First-principles data

PBEsol gives Ba2RuSnO6 (P4/mmm) (+1% biaxial strain in the (001) plane) a cell volume per atom of 13.4 Å^3/atom.
PBEsol gives BiCrO3 (R32) (-3% uniaxial strain along [0001]) a lattice parameter a of 5.661 Å, a unit-cell edge length c of 13.51 Å, a D$_{calc}$ of 8.211 g/cm^3, a mean NN distance of 2.062 Å, a shortest center-to-vertex distance in the Bi coordination polyhedron of 2.270 Å and a longest center-to-vertex distance in the Bi coordination polyhedron of 2.468 Å. When unstrained BiCrO3 (perovskite, C2/c) is measured, the density is 8.715 g/cm³ (from unit-cell volume).
WC gives CuLuS$_2$ (P3m1, No. 156) a cell volume per atom of 18.9 Å^3/atom. Experiment gives CuLuS2 (Pnma) a volume of 20.06 Å³/atom (diffraction).
HSE06@PBE gives B6O (R-3m) (+0.8% uniaxial strain along [1-100]) a theoretical direct gap E$_g$,dir of 2.813 eV.
PET-MAD-S 1.6 (machine-learned potential) gives Ga3AlSb2As2 (Cm) (remark: without LO-TO splitting) a highest-frequency Γ mode without LO–TO splitting of 355 cm^-1.
r2SCAN gives a 2D sheet of SnTiSe$_4$ a work function φ of 5.97 eV.
PBE gives 2H-InCuO$_2$ (+3.6% shear strain between [11-20] and [0001]) a theoretical band-gap energy of 0.23 eV.
PET-MAD-S 1.6 (machine-learned potential) predicts that MoHfS$_4$ (P-6m2, No. 187) (remark: doubtful: it includes the strain energy of another functional's geometry) has a formation energy from the elements of -1.21 eV/atom.
PET-MAD-S 1.6 (machine-learned potential) predicts that Ti$_2$CO$_2$ (I-4m2, No. 119) (+1% uniaxial strain along [100]) (remark: without LO-TO splitting) has a highest-frequency Γ mode without LO–TO splitting of 749 cm^-1.
GFN1-xTB (tight binding) predicts that Ti$_4$C$_3$N (Pm-3m, No. 221) (-1.5% uniaxial strain along [001]) (remark: without LO-TO splitting) has a highest-frequency Γ mode without LO–TO splitting of 577 cm^-1.
PBEsol gives In3GaPAs3 (Pmm2) (+0.75% uniaxial strain along [100]) a longest center-to-vertex distance in the Ga coordination polyhedron of 2.495 Å and a mean transverse strain ε$_{trans}$ of -0.242 %.
r2SCAN gives Hg3SSeTe (P3m1) (remark: without LO-TO splitting) a highest-frequency Γ mode without LO–TO splitting of 238 cm^-1.